Calculated properties

[r²SCANh] InSb (P42/mnm): calculated Eg^dir = 0.495 eV; vs observed: InSb (sphalerite, F-43m): band gap = 0.17 eV (300 K, direct)
[HSE] B1 aluminum nitride, under +3.6% shear between [110] and [001]: calculated Eg^dir = 7.032 eV; vs observed: AlN (F-43m): smallest direct gap = 5.93 eV (film, spectroscopic ellipsometry)
[WC] cubic LiTiPtAl (F-43m), lattice fixed to that of LiTiPtIn: calculated Eg^dir = 1.319 eV
[HSEsol] MgLu2HfO6 (R-3): calculated Eg^dir = 6.002 eV, hole eff. mass (directional harmonic avg.) = 3.140 mₑ, VRH shear modulus G = 75.94 GPa, E_Hill = 188.4 GPa, elastic tensor component C11 = 350.9 GPa, elastic tensor component C12 = 125.5 GPa
[r²SCAN0] Sr2CdTeO6 (Fm-3m): calculated Eg^dir = 4.508 eV; vs observed: Sr2CdTeO6 (P21/c): band gap = 3.8 eV (powder, diffuse reflectance)
[HSE] monoclinic Pb4SnTe5 (C2/m): calculated Eg^dir = 0.927 eV; vs observed: Pb0.8Sn0.2Te (alloy, Fm-3m): band gap = 0.21 eV (300 K, p-type, electrolyte contact, near-surface region, capacitance-voltage extrapolation)
[r²SCAN+D3(BJ)] tetragonal chlorine (Cl) (I4/m) (remark: doubtful: two programs disagree under rVV10): calculated Eg^dir = 2.665 eV
[DD-RSH-CAM] cubic In3TaS4 (I-43m): calculated Eg^dir = 2.874 eV